First-principles data

With HSE06, we obtain for Pb3CdSe2Te2 (space group R3m, no. 160) a calculated bandgap energy of 1.0 eV. With HSE06, we obtain for LiBa4Bi3O12 (space group Im-3m) (-2% uniaxial strain along [111]) (remark: doubtful: two programs disagree under PBEsol) a calculated bandgap energy of 2.1 eV. With rev-vdW-DF2, we obtain for InB4P3N2 (space group R3m, no. 160) a calculated bandgap energy of 0.0 eV. With optB88-vdW, we obtain for FeAuBi4 (space group P2/m) a calculated bandgap energy of 0.0 eV. Calculations on PdMn3Ti4 (space group P4/mmm, no. 123) with GGA-PBEsol yield a calculated bandgap energy of 0.0 eV. Calculations on Tl3Al9N2 (space group P-3m1, no. 164) with HSEsol yield a calculated bandgap energy of 0.0 eV. With r2SCAN+D3(BJ)-ATM, we obtain for InLi6Ba2 (space group P-3m1, no. 164) (+1.5% uniaxial strain along [0001]) a calculated bandgap energy of 0.0 eV. With HSE06, we obtain for GaRuMn2N (space group P4/mmm, no. 123) a calculated bandgap energy of 0.0 eV. Calculations on Ga2CuPS2 (space group I-4m2, no. 119) with sX-LDA yield a calculated bandgap energy of 1.5 eV. Calculations on Sc2CuAlO5 (space group P3m1) with GW (G₀W₀@r2SCAN) yield a calculated bandgap energy of 1.2 eV. Calculations on Ti5TaC4 (space group P3m1, no. 156) with HSE12s yield a calculated bandgap energy of 0.0 eV. Calculations on Ni2MoTaTi2 (space group P4mm, no. 99) with HSE12s yield a calculated bandgap energy of 0.0 eV. In experiments on unstrained UMn2Ge2 (I4/mmm), the band gap is 0 eV (a metal, no gap). Calculations on UMn2Ge2 (space group I4/mmm) (+3.6% biaxial strain in the (001) plane) with PBEsol+SOC yield a calculated bandgap energy of 0.0 eV. Experimentally, Ga2AlN3 (alloy, P63mc) has a band gap of 4.09 eV (film, photoluminescence peak). Calculations on Ga2AlN3 (space group Cmc21, no. 36) (-4.5% uniaxial strain along [001], other dimensions held) with HSE06@PBE yield a calculated bandgap energy of 4.2 eV. With rev-vdW-DF2, we obtain for Bi7SbS12 (space group Pm, no. 6) a calculated bandgap energy of 1.2 eV. Calculations on Co2PtNi (space group P4/mmm) (-0.8% biaxial strain in the (001) plane) with PBEsol+SOC yield a calculated bandgap energy of 0.0 eV. With r2SCAN+rVV10, we obtain for Mg6GeO8 (space group Fm-3m, no. 225) a calculated bandgap energy of 5.1 eV. With GGA-PBEsol, we obtain for Cu2K4AsSb (space group Amm2, no. 38) (-2% uniaxial strain along [100]) a calculated bandgap energy of 1.1 eV. Calculations on TiZrK2O6 (space group Cm, no. 8) (+1.6% uniaxial strain along [100]) with DD-r2SCANH yield a calculated bandgap energy of 4.9 eV. With evGW0@PBEsol, we obtain for Ag6SO6 (space group R-3) a calculated bandgap energy of 0.9 eV. With HSE06, we obtain for Pd6TiSc (space group P4/mmm, no. 123) a calculated bandgap energy of 0.0 eV. With mBJ, we obtain for Sc2BaTe4O12 (space group P-1, no. 2) a calculated bandgap energy of 4.6 eV. With HSE06, we obtain for PtNiCa2O6 (space group P-3m1, no. 164) a calculated bandgap energy of 2.5 eV. Calculations on HfVS4 (space group I-4, no. 82) (no spin) with MS-B86bl yield a calculated bandgap energy of 0.0 eV.